DFT results

rhombohedral PtCoO2 (R-3m), (0001) in-plane biaxial strain of +1.2% / DFT-HSE06 / cell volume per atom 10 Å^3/atom
V10CoNi (C2/m) / BEEF-vdW / formation enthalpy -0.1 eV per atom
trigonal BaZnO2 (barium zinc oxide) (P3_121) / DFT-HSE06 / cell volume per atom 17 Å^3/atom [measured: volume = 17.00 Å³/atom (diffraction)]
tetragonal ZrTa3Nb4 (P4/mmm) / r²SCAN-L / electronic density of states near the Fermi level (within about 0.2 eV) 1.637 states/eV per atom
PdPtNi2GeSi (P4mm), -1.6% uniaxial strain along [110] / MACE-MPA-0 (machine-learned potential) / strain energy Es 2.083 meV atom⁻¹ / uniaxial tensile stress (negative in compression) -3.205 GPa
hexagonal AuCoSe2 (P6_3/mmc) / PET-MAD-S 1.6 (machine-learned potential) / cell volume per atom 19 Å^3/atom
rock-salt ZnO (Fm-3m), -0.75% biaxial strain in the (110) plane / DD-RSH-CAM / theoretical band gap 3.7 eV [measured: unstrained ZnO (phase not stated): band gap = 3.37 eV (bulk literature value)]
rhombohedral MnMoF6 (R-3) / DFT-PBEsol (remark: without LO-TO splitting) / top zone-centre optical mode 537 cm⁻¹
hexagonal Ni2Ir (P-6m2) / DFT-r2SCAN / total magnetic moment per atom 0.8 μ_B/atom
cubic Ca2HgGe (Fm-3m) / DFT-r2SCAN (remark: without LO-TO splitting) / top zone-centre optical mode 183 cm⁻¹
tetragonal ordered Sc0.5In0.5N (P-4m2), -1.5% strain applied along the [001] axis / DFT-PBEsol / strain energy Es 0.716 meV atom⁻¹ / uniaxial tensile stress (negative in compression) -0.942 GPa
1T-hafnium(IV) selenide, external pressure of 3 GPa / rev-vdW-DF2 (remark: without LO-TO splitting) / top zone-centre optical mode 222 cm⁻¹
tetragonal BeZnTe2 (P-4m2) / DFT-r2SCAN (remark: doubtful: two programs disagree under PBEsol) / mean phonon thermal conductivity κph at a temperature of 300 K 19.84 W/(m K) / phonon thermal conductivity perpendicular to the c-axis at 300 K 21.05 W/(m K) / lattice thermal conductivity (κxx + κyy + κzz)/3 at 300 K with one isotope per element 21.86 W/(m K)
orthorhombic Al3NPAs (Imm2), external pressure of 2.5 GPa / r²SCAN0 / theoretical band gap 2.2 eV
tetragonal SrGeP2 (I-42d) / SevenNet-0 (machine-learned potential) / formation enthalpy -0.6 eV per atom
tetragonal Co2HfSi2 (I4/mmm), external pressure of 6 GPa / DFT-PBEsol / unit-cell edge length a 3.654 Å / c 9.444 Å / mass density 9.286 g/cm^3 / mean distance to the closest neighbouring atom 2.322 Å / minimum first-shell distance around Co 2.196 Å / longest Co–neighbour distance in the first coordination sphere 2.196 Å
BeCdO2 (I-42d), at 12 GPa / GW (G₀W₀@r²SCAN) / theoretical minimum direct energy gap 3.461 eV
orthorhombic TaCoAl (Imma) / DFT-r2SCAN / cell volume per atom 14 Å^3/atom
CaPtBN (P4/nmm) / DFT (LDA) / cell volume per atom 13 Å^3/atom
monoclinic BaSbO3 (C2/m) / DFT-PBEsol / softest optical mode frequency at q = 0 (negative if unstable) 34.21 cm⁻¹
monoclinic K2AcLuSe4 (P2/m) / DFT-r2SCAN / mean Lu-site bond distance (CN = 6) 2.888 Å
rhombohedral ordered ZnS0.5Te0.5 (R3m), (10-10) in-plane biaxial strain of +3% / DFT-r2SCAN / cell volume per atom 25 Å^3/atom
In2SeS (R3m) / GAM / hole conductivity effective mass (directional harmonic mean) 0.302 m₀
tetragonal AlB2N3 (I-4m2), external pressure of 6 GPa / DFT-PBEsol / softest optical mode frequency at q = 0 (negative if unstable) 330.1 cm⁻¹ / mean phonon thermal conductivity κph at a temperature of 300 K 218.9 W/(m K) / phonon thermal conductivity perpendicular to the c-axis at 300 K 253.0 W/(m K) / lattice thermal conductivity (κxx + κyy + κzz)/3 at 300 K with one isotope per element 234.5 W/(m K)